Task: estimate the HSE06 hybrid DFT result for BiSbO4 [#141].
Answer: calculated smallest direct gap 3.639 eV and orientationally averaged effective hole mass (harmonic average) 0.673 m₀

Q: What does HSE06 hybrid DFT give for Cd2Zn4S5Se [#156]?
A: The calculated smallest direct gap is 1.653 eV.

Q: What does HISS give for SrPtH4 [#71] ([001], [100] shear strain component = +1.12%)?
A: The calculated smallest direct gap is 3.318 eV, the orientationally averaged effective hole mass (harmonic average) is 0.572 m₀, the total energy per atom referenced to zero strain is 0.055 meV per atom and the stress in shear is 0.128 GPa.

Task: estimate the SG4 result for Pb3HgSSe3 [#8].
Answer: calculated smallest direct gap 0.661 eV

Task: estimate the HSE06 hybrid DFT result for Ca6SnSiO2 [#123].
Answer: calculated smallest direct gap 0.438 eV

Q: What does HSE06+D3(BJ) give for C4HClN2S2 [#14] (under an applied pressure of 1 GPa)?
A: The calculated smallest direct gap is 2.326 eV.

Task: estimate the DD-PBE0 result for Pb2Nb2O7 [#12].
Answer: calculated smallest direct gap 4.303 eV

Q: What does HSE06 hybrid DFT give for Be2SnPbPAs3 [#1]?
A: The calculated smallest direct gap is 0.916 eV.

Q: What does HSE06+D3 give for HfS3 [Cmcm]?
A: The calculated smallest direct gap is 1.800 eV.
Experimentally, HfS3 (monoclinic ZrSe3-type, P21/m) has a smallest direct gap of 2.3 eV (nanostructure, UV-vis-NIR absorption).

Q: What does r2SCAN meta-GGA give for CTe2 [#60] ((001)-plane biaxial strain: +0.8%)?
A: The calculated smallest direct gap is 1.250 eV.

Task: estimate the DFT (PBEsol) result for Ag2ZnSiSe2Te2 [#5].
Answer: calculated smallest direct gap 0.255 eV

Q: What does PBE0-1/3 give for wurtzite CdSe [#186] ([11-20], [0001] shear strain component = +6.75%)?
A: The calculated smallest direct gap is 2.596 eV.
In experiments on unstrained CdSe (hexagonal, P63mc), the band gap is 1.7 eV.

Task: estimate the HSE06 hybrid DFT result for RbKNaSb [#187].
Answer: calculated smallest direct gap 0.864 eV

Task: estimate the DFT-LDA result for Cd2As2O7 [P-1] (on the lattice of Mg2As2O7).
Answer: calculated smallest direct gap 2.046 eV

Task: estimate the SCAN result for NaCuH2S2 [Pm].
Answer: calculated smallest direct gap 1.910 eV

Task: estimate the HSE06 hybrid DFT result for MgZnGa2Al2O8 [Imm2] (-1.5% biaxial strain in the (001) plane).
Answer: calculated smallest direct gap 5.559 eV, median energy of optical transitions 13.72 eV, total energy per atom referenced to zero strain 3.771 meV per atom and direction-averaged in-plane stress σip (positive for tension) -4.035 GPa